First-principles data

NbZr2N3 (space group P-3m1, trigonal), same cell size and shape as Ti2NbN3 by optB88-vdW -> electronic density of states near the Fermi level (within about 0.2 eV) 0.305 states/eV per atom
zinc-blende GeC, +3.6% strain applied along the [111] axis by GGA-PBE -> static dielectric constant κ 11.6
cubic HfPbO3, relaxed from Pm-3m by GGA-PBEsol -> a-axis length 4.107 Å, density 10.39 g cm⁻³, average distance from each atom to its closest neighbor 2.224 Å, shortest distance between lead and a neighbouring atom 2.904 Å
cubic perovskite NbKO3, same cell size and shape as RbNbO3 by WC (remark: doubtful) -> harmonic mean of the directional hole effective masses 1.498 mₑ
Bi6TeSe5 (space group P3m1, trigonal), (0001) in-plane biaxial strain of -1.5% by PBE+D3 -> computed band-gap energy 0.00 eV
CdBe5O6 (space group Cm, monoclinic) by HSEsol -> computed band-gap energy 4.10 eV
layered hexagonal AlN by PET-MAD-S 1.6+D3(BJ) (machine-learned potential) -> energy difference ΔE with respect to the wurtzite phase 93.22 meV/atom
Hf3ZrS5Se3 (space group Pm), +3% uniaxial strain along [100] by GLLB-SC -> m_e* 0.55 mₑ
NaNO2 (space group Imm2), -0.8% uniaxial strain along [001] by GGA-PBEsol -> distance from O to its farthest first-shell neighbor 1.267 Å, average strain perpendicular to the loading direction 0.165 %
MnCdS2 (space group Cm, monoclinic), -1.6% strain applied along the [010] axis by PET-OMat-S (machine-learned potential) -> strain energy E_s 0.848 meV/atom, uniaxial stress (+ tensile, − compressive) -0.728 GPa
TaBiBa2O6 (space group Pmm2, orthorhombic), (001) in-plane biaxial strain of +4.5% by PET-OMAD-S (machine-learned potential) (remark: doubtful: it relaxed to a cell whose proportions differ from the given one's by over 8%) -> strain energy E_s 7.842 meV/atom, average of the two in-plane principal stresses (tension taken as positive) 0.364 GPa
CaIrO3-type MgNaF3, Cmc2₁ starting structure by PET-MAD-S 1.6 (machine-learned potential) -> volume 10.9 A^3/atom [experiment: MgNaF3 (Pnma): volume = 11.15 Å³/atom (25 K, diffraction)]
Ag3Cu3Sn2 (space group Pmm2) by TPSS -> electronic density of states near the Fermi level (within about 0.2 eV) 0.253 states/eV per atom
Bi2RuFeO6 (space group R3), -1% biaxial strain in the (0001) plane by GGA-PBEsol (remark: doubtful: the average over energy may be far from the value at the Fermi level itself, and can even change the other way) -> electronic density of states near the Fermi level (within about 0.2 eV) 0.675 states/eV per atom
CLYC (YLiCs2Cl6), +2% strain applied along the [110] axis by optB88-vdW -> computed band-gap energy 4.85 eV [experiment: unstrained YLiCs2Cl6 (Fm-3m): band gap = 7.5 eV (estimate from optical spectroscopy)]
ordered CdTe0.75S0.25 (space group Cm, monoclinic) by r2SCAN+rVV10 -> volume 32.1 A^3/atom
Ti2W2C3N (space group Fmm2) by GGA-PBE -> volume 10.5 A^3/atom
GeMoCSn (space group R3m) by r2SCAN+rVV10 -> electronic density of states near the Fermi level (within about 0.2 eV) 0.825 states/eV per atom, ⟨v_F⟩ 4.105 10⁵ m/s
PbMg2 (space group Fm-3m, cubic) by HSE06+D3(BJ) -> computed E_g^dir 0.705 eV
V (space group Im-3m, cubic) by EAM (force field) -> volume 13.9 A^3/atom [experiment: volume = 13.85 Å³/atom (300 K, diffraction)]
RuTaN2 (space group P63/mmc, hexagonal), same cell size and shape as MoRuN2 by GGA-PBEsol -> average distance from each atom to its closest neighbor 2.147 Å, ⟨d_NN⟩ (Ta site, 6-fold coordination) 2.145 Å
MoS2, two-dimensional structure, same cell size and shape as MoSe2 by GGA-PBEsol -> average distance from each atom to its closest neighbor 2.420 Å, out-of-plane distance between the outermost atoms 3.037 Å, ⟨d_NN⟩ (S site, 3-fold coordination) 2.420 Å
ZrSiGe2 (space group P-4m2, tetragonal) by GGA-PBEsol -> softest optical mode frequency at q = 0 (negative if unstable) -39.13 cm⁻¹
ordered Ge0.5Si0.5O2 (space group I-4, tetragonal), (110) in-plane biaxial strain of +2.4% by GGA-PBEsol -> volume 16.0 A^3/atom